DFT results

* Hf4AgCu in P4/mmm, no. 123: GGA-PBEsol C33 167.8 GPa, C44 77.13 GPa, Voigt-Reuss-Hill Poisson ratio ν_VRH 0.303, vL (polycrystal) 3.983 km s⁻¹, transverse elastic wave velocity in the polycrystal 2.118 km s⁻¹, Debye temperature from elastic wave velocities 264.0 K
* Co2NbSi3 in P-4m2, no. 115: GGA-PBEsol min. optical phonon freq. at Γ (imag. as negative) 186.2 1/cm
* Cu2CoCrO4 in C2/m, no. 12: PET-OMat-S (machine-learned potential) volume 10.8 Å³ per atom
* NaBaSb in P4/nmm, no. 129: vdW-DF3-opt2 direction-averaged hole mass mh (harmonic mean) 0.270 mₑ
* PdAgO2 in Pmmm, -1% biaxial strain in the (001) plane: MACE-MPA-0 (machine-learned potential) min. optical phonon freq. at Γ (imag. as negative) 99.88 1/cm
* Be4Mg3Se2Te5 in R3m, no. 160: r²SCAN (remark: without LO-TO splitting) highest optical phonon frequency at Γ 527 1/cm
* Mg2TeSe in P4/nmm, no. 129, superlattice period 2 + 2: GGA-PBEsol K0 55 GPa
* Mg3Zn3S2Te3Se in Cm, no. 8, +2% axial strain along [010] at fixed cross-section: N12-SX calculated band-gap energy 2.59 eV
* TaNbVSi6 in P2, no. 3: HSE volume 13.8 Å³ per atom
* CaZn7O8 in P3m1, no. 156, (10-10) biaxial strain, ε∥ = +2.25%, ε⊥ = 0: rigid-ion Morse (force field) strain energy per atom 10.20 meV/atom, mean biaxial stress (tension positive) 5.600 GPa
* LaCu2In3 in P6/mmm, no. 191: SG4 volume 20.8 Å³ per atom
* TiAgGa in Amm2, on the lattice of ScAgGa: HSE calculated band-gap energy 0.00 eV
* BaMgCu2P2 in P-3m1, no. 164, (11-20) in-plane biaxial strain of +0.5%: HSE strain energy per atom 0.441 meV/atom, mean biaxial stress (tension positive) 0.742 GPa
* GaAl4Sb2N3 in C2, no. 5: r²SCAN formation enthalpy -0.54 eV/atom
* B5N4P in I-4, no. 82, +0.8% uniaxial deformation along [001]: GGA-PBEsol (remark: without LO-TO splitting) highest optical phonon frequency at Γ 1047 1/cm
* diyttrium triselenide (Y2Se3) in C2/m, no. 12: PET-OMat-S (machine-learned potential) volume 29.1 Å³ per atom
* LaYAl2In2 in P-3m1, no. 164: GGA-PBEsol in-plane ρλ product 21.30 10⁻¹⁶ Ω m², ρλ along the c-axis 12.59 10⁻¹⁶ Ω m², Voigt-Reuss-Hill Poisson ratio ν_VRH 0.221, vL (polycrystal) 4.710 km s⁻¹, transverse elastic wave velocity in the polycrystal 2.820 km s⁻¹, Debye temperature from elastic wave velocities 323.1 K
* Cu3AsS4 in P-43m, no. 215, (111) in-plane biaxial strain of +3%: HSE12 (remark: doubtful) calculated band-gap energy 0.79 eV; vs experiment: unstrained Cu3AsS4 (phase not stated): band gap 1.24 eV (298 K)
* LaAlIn2O6 in R-3, no. 148: DSH calculated band-gap energy 5.48 eV
* Fe8Al in I4/mmm, no. 139: PET-OMat-S (machine-learned potential) C44 108.1 GPa, Voigt-Reuss-Hill Poisson ratio ν_VRH 0.259, vL (polycrystal) 5.645 km s⁻¹, transverse elastic wave velocity in the polycrystal 3.218 km s⁻¹, Debye temperature from elastic wave velocities 470.6 K
* Si3C in P3m1, no. 156: SCAN electronic density of states near the Fermi level (within about 0.2 eV) 0.176 states/eV per atom, average Fermi velocity 4.687 10⁵ m/s
* CaHSCl in P63mc, no. 186: GGA-PBEsol calculated band-gap energy 3.98 eV
* CdGa4Sb4Te in R3m, no. 160: PET-OMat-S+D3(BJ) (machine-learned potential) formation enthalpy -0.12 eV/atom
* SrCa2Ga4 in Immm, +1.2% biaxial strain in the (001) plane: r²SCAN (remark: doubtful: the k-mesh, or the interpolation on it, may be too coarse) minimum first-shell coordination distance d_min of Ga 2.517 Å
* MgZn3Ge4As8 in P1, no. 1: HISS direction-averaged hole mass mh (harmonic mean) 0.198 mₑ, excess enthalpy over a mechanical mixture of Pna21 ZnGeAs2 and Pna21 MgGeAs2 6.439 meV/atom
* orthorhombic tridymite (silicon(IV) oxide) in C2221, no. 20, (001) in-plane biaxial strain of +0.5%: GGA-PBEsol volume 15.4 Å³ per atom; vs experiment: unstrained SiO2 (C2221): volume 15.08 Å³/atom (diffraction)
* Ca2Pb3O8 in C2/m, no. 12: GGA-PBEsol formation enthalpy -1.61 eV/atom
* HfW in P4/nmm: GGA-PBEsol (remark: without LO-TO splitting) highest optical phonon frequency at Γ 185 1/cm
* CsCl-type TiRu, shear strain of +6.75% between the [001] and [110] directions: HSE calculated band-gap energy 0.00 eV; vs experiment: unstrained TiRu (B2, Pm-3m): band gap 0 eV (a metal, no gap)
* zinc-blende cadmium(II) selenide in F-43m, no. 216, +3% uniaxial deformation along [110]: N12 (remark: without LO-TO splitting) highest optical phonon frequency at Γ 162 1/cm; vs experiment: unstrained CdSe (zincblende, F-43m): zone-centre TO phonon 169 cm⁻¹ (300 K)
* nickel thiogallate (NiGa2S4) in I-4, no. 82: r²SCAN (remark: doubtful: the run may have ended in a false, metastable or unconverged electronic or spin state) electronic density of states near the Fermi level (within about 0.2 eV) 0.431 states/eV per atom, degree of spin polarisation around EF -100 %
* omega-phase titanium, +1.5% axial strain along [0001] at fixed cross-section: MEAM (force field) (remark: without LO-TO splitting) highest optical phonon frequency at Γ 252 1/cm